DFT results

rhombohedral ScGaO$_{3}$ (space group R3c, rhombohedral) was studied in DFT (PBEsol), where its density equals 5.108 g/cm³, its mean distance to the nearest neighbour equals 1.959 Å, its lattice constant a equals 5.164 Å, its lattice constant c equals 13.74 Å and its mean distance from the Sc site to its 6 nearest neighbours equals 2.109 Å.
monoclinic Mo$_{2}$As$_{3}$ (space group C2/m, monoclinic) was studied in DFT (PBEsol), where its density equals 8.173 g/cm³, its mean distance to the nearest neighbour equals 2.505 Å, its lattice constant a equals 13.31 Å, its lattice constant b equals 3.214 Å, its lattice constant c equals 9.595 Å and its β of the conventional cell equals 124.4 °. Measurements on it find b = 3.235, c = 9.643 Å (quoted from ICSD 43184, on the paper's own axes).
K3P (space group P63/mmc) was studied in DFT (PBE), where its density equals 1.702 g/cm³, its mean distance to the nearest neighbour equals 3.322 Å, its lattice constant a equals 5.738 Å, its lattice constant c equals 10.14 Å and its mean distance from the P site to its 11 nearest neighbours equals 3.550 Å. In experiments on it, a = 5.69, c = 10.05 Å (Na3As type).
Within DFT (PBE), orthorhombic CdZnSn$_{2}$Sb$_{4}$ (space group Ama2, orthorhombic) is found to have a density of 5.424 g/cm³, a mean distance to the nearest neighbour of 2.737 Å, a lattice constant a of 9.173 Å, a lattice constant b of 9.182 Å and a lattice constant c of 13.12 Å.
trigonal GaB$_{5}$N$_{3}$P$_{3}$ (space group P3m1, trigonal) was studied in rev-vdW-DF2, where its density equals 2.649 g/cm³, its mean distance to the nearest neighbour equals 1.751 Å, its lattice constant a equals 3.032 Å, its lattice constant c equals 20.36 Å and its mean distance from the Ga site to its 3 nearest neighbours equals 1.751 Å.
cubic In$_{2}$O (space group Pn-3m, cubic) was studied in DFT (PBE), where its density equals 6.010 g/cm³, its mean distance to the nearest neighbour equals 2.225 Å, its lattice constant a equals 5.139 Å and its mean distance from the In site to its 2 nearest neighbours equals 2.225 Å. In experiments on In2O (phase not stated), the density is 6.99 g/cm³.
cubic ZnSe (biaxially strained by +3% in the (001) plane) was studied in DFT (PBEsol), where its density equals 5.259 g/cm³, its mean distance to the nearest neighbour equals 2.458 Å, its shortest distance from Zn to its first shell of neighbours equals 2.458 Å, its longest distance from Zn to its first shell of neighbours equals 2.458 Å and its strain normal to the (001) plane equals -3.700 %. When unstrained ZnSe (F-43m) is measured, the density is 5.266 g/cm³.
Within DFT (PBEsol), PtSi5C5Sn (space group P3m1) is found to have a density of 5.784 g/cm³, a mean distance to the nearest neighbour of 1.931 Å, a lattice constant a of 3.164 Å, a lattice constant c of 17.03 Å and a mean distance from the Pt site to its 4 nearest neighbours of 2.373 Å.
hexagonal TaMoS$_{2}$Se$_{2}$ (space group P-6m2, hexagonal) was studied in PBE+D3(BJ), where its density equals 7.168 g/cm³, its mean distance to the nearest neighbour equals 2.500 Å, its lattice constant a equals 3.286 Å, its lattice constant c equals 12.36 Å and its mean distance from the Ta site to its 6 nearest neighbours equals 2.569 Å.
Within DFT (PBEsol), D022 TiAl$_{3}$ is found to have a density of 3.434 g/cm³, a mean distance to the nearest neighbour of 2.700 Å, a lattice constant a of 3.818 Å, a lattice constant c of 8.547 Å and a mean distance from the Ti site to its 12 nearest neighbours of 2.810 Å. Experimentally, it has a density of 3.4 g/cm³ and a = 3.848 Å (tetragonal).
Within PBE+D3(BJ), trigonal TaWS$_{2}$Se$_{2}$ (space group P3m1, trigonal) is found to have a density of 8.416 g/cm³, a mean distance to the nearest neighbour of 2.480 Å, a lattice constant a of 3.290 Å, a lattice constant c of 12.35 Å and a mean distance from the Ta site to its 6 nearest neighbours of 2.516 Å.
hexagonal Nb$_{2}$ZrC (space group P6$_{3}$/mmc, hexagonal) was studied in DFT (PBE), where its density equals 7.322 g/cm³, its mean distance to the nearest neighbour equals 2.426 Å, its lattice constant a equals 3.133 Å, its lattice constant c equals 15.42 Å and its mean distance from the Zr site to its 12 nearest neighbours equals 3.159 Å.
tetragonal NaCuHgTe$_{2}$ (space group P-4m2, tetragonal) was studied in DFT (PBEsol), where its density equals 6.475 g/cm³, its mean distance to the nearest neighbour equals 2.813 Å, its lattice constant a equals 4.551 Å, its lattice constant c equals 6.715 Å and its mean distance from the Cu site to its 4 nearest neighbours equals 2.804 Å.
CsCl-type PdLi (space group Pm-3m, cubic) was studied in DFT (PBEsol), where its density equals 7.292 g/cm³, its mean distance to the nearest neighbour equals 2.559 Å, its lattice constant a equals 2.955 Å and its mean distance from the Li site to its 8 nearest neighbours equals 2.559 Å. Experimentally, it has a = 2.977 Å (diffraction).
Within DFT (PBE), tetragonal RuMo (space group P4/mmm, tetragonal) is found to have a density of 11.07 g/cm³, a mean distance to the nearest neighbour of 2.743 Å, a lattice constant a of 2.778 Å, a lattice constant c of 3.831 Å and a mean distance from the Ru site to its 8 nearest neighbours of 2.743 Å.
Within DFT-LDA, Cr3MoO12 (space group I4mm) is found to have a density of 3.638 g/cm³, a mean distance to the nearest neighbour of 1.683 Å, a lattice constant a of 6.975 Å, a lattice constant c of 8.331 Å and a mean distance from the Cr site to its first shell of neighbours of 1.834 Å.